DFT results

We ran Stillinger-Weber (force field) on ordered Cd₀.₂₅Hg₀.₇₅S [R3m] and found that its volume per atom is 25.1 A^3/atom.

We ran MACE-MPA-0 (machine-learned potential) on Sc₂RuAlO₆ [R3̄] and found that its volume per atom is 10.7 A^3/atom.

We ran EAM (force field) on Fe₅Co₄Pt [P4/mmm] (uniaxially strained by +2.4% along [001]) (remark: doubtful: it relaxed to a cell whose proportions differ from the given one's by over 8%) and found that its volume per atom is 11.5 A^3/atom.

We ran PBEsol on TaV₂C₂ [R3̄m] (biaxially strained by -0.8% in the (112̄0) plane) and found that its volume per atom is 10.8 A^3/atom.

When V2ZrPd4Ge2Si2 [Immm] is calculated with r²SCAN (remark: doubtful), the volume per atom is 15.5 A^3/atom.

When GaAsO4 [C2/m] is calculated with PBEsol, the volume per atom is 11.1 A^3/atom. In experiments on GaAsO4 (P3121), the volume is 13.63 Å³/atom (293 K, diffraction).

When Sc5Co4Pd [P4/mmm] (-1% biaxial strain in the (001) plane) is calculated with PBEsol, the volume per atom is 14.9 A^3/atom.

When Ga₄Al₃N₇ [R3m] is calculated with PET-OMat-S (machine-learned potential), the volume per atom is 9.2 A^3/atom.

We ran PBEsol on V₅CuCo₄ [P4/mmm] and found that its volume per atom is 11.5 A^3/atom.

We ran PET-MAD-S 1.6 (machine-learned potential) on Nb₂VNi [Ama2] (uniaxially strained by +1.6% along [010]) and found that its volume per atom is 15.1 A^3/atom.

We ran CHGNet 0.3.0 (machine-learned potential) on Ca₆Mg₂CN [P4/mmm] (at 0.5 GPa) and found that its volume per atom is 25.5 A^3/atom.

We ran HISS on MgLa₃S [Pmmm] and found that its volume per atom is 33.8 A^3/atom.

We ran HSE06 on CsNa2TaSe4 [I-42m] and found that its volume per atom is 33.8 A^3/atom.

When HgMg₅Se₄Te₂ [P3m1] is calculated with TM, the volume per atom is 28.7 A^3/atom.

We ran PET-OMat-S (machine-learned potential) on zinc-blende CdS [F-43m] (+1% uniaxial strain along [110]) and found that its volume per atom is 26.2 A^3/atom. Measurements on unstrained CdS (F-43m) find a volume of 24.81 Å³/atom (diffraction).

When WTi₂VO₈ [P2/m] is calculated with r²SCAN, the volume per atom is 10.7 A^3/atom.

We ran PBEsol on B20 CoSi [P2₁3] (uniaxially strained by -1% along [111]) and found that its volume per atom is 10.5 A^3/atom.

When SrAu₄Sn [F4̄3m] is calculated with PBEsol, the volume per atom is 20.8 A^3/atom.

We ran r2SCAN+rVV10 on TiMnTe₄ [P3̄m1] (biaxially strained by +3% in the (0001) plane) and found that its volume per atom is 27.9 A^3/atom.

We ran PBEsol on W8Al [Immm] (remark: doubtful: it relaxed to a cell whose proportions differ from the given one's by over 8%) and found that its volume per atom is 15.6 A^3/atom.

We ran r2SCAN+D3(BJ) on C₃₂H₁₆O₆ [P2₁/c] (at 2 GPa) and found that its volume per atom is 9.0 A^3/atom. In experiments on C32H16O6 (P21/c) at ambient pressure, the volume is 10.56 Å³/atom (diffraction).

When CaF2-type NiSi₂ (biaxially strained by -0.75% in the (001) plane) is calculated with PBEsol, the volume per atom is 13.0 A^3/atom. Experimentally, unstrained NiSi2 (Fm-3m) has a volume of 13.17 Å³/atom (diffraction).

We ran PBEsol on YBiO3 [P-3m1] and found that its volume per atom is 14.2 A^3/atom.

We ran PBEsol on MgLaZn2In [C2] and found that its volume per atom is 22.0 A^3/atom.

We ran PBEsol on LuPb [I4₁/amd] and found that its volume per atom is 25.7 A^3/atom.

We ran r²SCAN on ZnPb4S3Se2 [I4/mmm] and found that its volume per atom is 26.9 A^3/atom.

We ran rVV10 on Mo2Re2S7Te [Pm] and found that its volume per atom is 19.3 A^3/atom.

We ran SCAN on Ba2GaSbO6 [Fm-3m] and found that its volume per atom is 13.1 A^3/atom.

We ran SCAN+rVV10 on L12 FePt3 [Pm-3m] (-1.6% biaxial strain in the (001) plane) (remark: not the ground state) and found that its volume per atom is 13.9 A^3/atom. In the lab, unstrained FePt3 (Pm-3m) shows a volume of 14.42 Å³/atom (diffraction).

We ran rVV10 on Ta₄MoTe₁₀ [R3m] and found that its volume per atom is 27.8 A^3/atom.

When Fe₇Pd₉ [I4/mmm] is calculated with PBEsol (remark: not the ground state), the volume per atom is 13.4 A^3/atom.

We ran SevenNet-l3i5 (machine-learned potential) on Ti6CoCu [I4/mmm] and found that its volume per atom is 15.5 A^3/atom.